- TiNbO4 in Cmmm: DFT-LDA theoretical bandgap energy 0.00 eV
- TiTaSi4 in C2/m, #12, (110) face, 10.3 Å slab: WC theoretical bandgap energy 0.00 eV
- Rb2KScH6 in Fm-3m, #225, (110) face, 13.0 Å slab: HSE03 theoretical bandgap energy 3.72 eV
- NbMn in Cmmm, (010) surface, 6.7 Å film: DFT (PBEsol) theoretical bandgap energy 0.00 eV
- A7 antimony, (0001) face, 11.1 Å slab: PBE+D4 theoretical bandgap energy 0.00 eV [lab value: bulk Sb (amorphous): band gap = 0.1 eV]
- AgBiPCl in R3m, sheet, 2 layers: PBEsol+D3 theoretical bandgap energy 0.00 eV
- ScGe2SbSe5 in P3m1, #156, two-dimensional structure, 1 layer thick: HSE06 hybrid DFT theoretical bandgap energy 1.03 eV
- ordered LiTa0.5Nb0.5O3 in R-3, #148, (11-20) face, 7.7 Å slab: HSE06@PBE theoretical bandgap energy 4.71 eV
- β-zirconium nitride chloride: revPBE theoretical bandgap energy 1.78 eV [lab value: band gap = 2.5 eV]
- FeCoNi in C2/m, #12: DFT (PBEsol) theoretical bandgap energy 0.00 eV
- CuBr2 in C2/m, sheet, 4 layers: PBE+D3(BJ) theoretical bandgap energy 0.00 eV
- ordered Al0.5In0.5CuO2 in P-3m1, #164, (11-20) face, 6.2 Å slab: HSE06 hybrid DFT theoretical bandgap energy 1.68 eV